DFT results

compound; space group; theory; remark; result; experiment
As2 Co2 Mn1; No. 99; r2SCAN+rVV10; -; "maximum on-site magnetic moment 3.69 μB; magnetization 0.55 T; abs(P(EF)) 33 %; energy gain of the FM state over the most stable alternative spin configuration 35.4 meV per magnetic atom"; -
KMo3Si2O9; Ama2; r²SCAN; the magnetic order is undecided; "maximum on-site magnetic moment 1.01 μB; magnetization 0.00 T; energy gain of the FM state over the most stable alternative spin configuration -364 meV per magnetic atom"; -
Sc9B; R-3m; r²SCAN; the magnetic order is undecided; "maximum on-site magnetic moment 0.45 μB; magnetization 0.27 T; abs(P(EF)) 12 %; energy gain of the FM state over the most stable alternative spin configuration 0.0 meV per magnetic atom"; -
Co1 Ge1 Sn1; No. 4; r²SCAN; -; "maximum on-site magnetic moment 1.11 μB; magnetization 0.02 T; abs(P(EF)) 27 %; energy gain of the FM state over the most stable alternative spin configuration -38 meV per magnetic atom"; -
Ge1 Nb3 V2; No. 15; r²SCAN; -; "maximum on-site magnetic moment 0.15 μB; magnetization 0.00 T; abs(P(EF)) 0.00 %"; -
Cs3CoFe3O8; P1; HSE06; -; "maximum on-site magnetic moment 3.86 μB; magnetization 0.79 T"; -
Ge1 O4 Ru1; No. 14; r2SCAN+U; -; "maximum on-site magnetic moment 1.13 μB; magnetization 0.00 T; energy gain of the FM state over the most stable alternative spin configuration -112 meV per magnetic atom"; -
Ba4 Li1 Mn1 O12 W2; No. 156; r2SCAN+U; the magnetic order is undecided; "maximum on-site magnetic moment 4.19 μB; magnetization 0.00 T; energy gain of the FM state over the most stable alternative spin configuration -2 meV per magnetic atom"; -
Cr7Ge; Pmma; r²SCAN; -; "maximum on-site magnetic moment 2.77 μB; magnetization 0.00 T; abs(P(EF)) 0.00 %"; -
F6 K1 Mn2; No. 225; r2SCAN+U; -; "maximum on-site magnetic moment 3.88 μB; magnetization 0.81 T; abs(P(EF)) 100 %; energy gain of the FM state over the most stable alternative spin configuration 26 meV per magnetic atom"; -
SrCoMoN3; P21/m; r²SCAN; -; "maximum on-site magnetic moment 1.66 μB; magnetization 0.00 T; abs(P(EF)) 0.00 %"; -
As6 Mn11 Pb2; No. 164; r²SCAN; -; "maximum on-site magnetic moment 4.30 μB; magnetization 0.00 T; abs(P(EF)) 0.00 %; energy gain of the FM state over the most stable alternative spin configuration -262 meV per magnetic atom"; -
L21 Cu2MnAl; -; r²SCAN; -; "maximum on-site magnetic moment 3.73 μB; magnetization 0.86 T; abs(P(EF)) 9 %; energy gain of the FM state over the most stable alternative spin configuration 96 meV per magnetic atom"; ordered moment 3.7 μB (for Mn, 77 K, neutron diffraction), saturation magnetisation 0.912 T (low temperature, T to 0 K)
Ba1 Fe2 S4; No. 70; r²SCAN; -; "maximum on-site magnetic moment 3.37 μB; magnetization 0.00 T; energy gain of the FM state over the most stable alternative spin configuration -555 meV per magnetic atom"; -
Fe4 Ni2 Pt1; No. 65; r²SCAN; -; "maximum on-site magnetic moment 3.13 μB; magnetization 1.85 T; abs(P(EF)) 60 %; energy gain of the FM state over the most stable alternative spin configuration 59 meV per magnetic atom"; -
CdMnO3; Pnma; r2SCAN+U; the magnetic order is undecided; "maximum on-site magnetic moment 2.71 μB; magnetization 0.68 T; energy gain of the FM state over the most stable alternative spin configuration 1 meV per magnetic atom"; -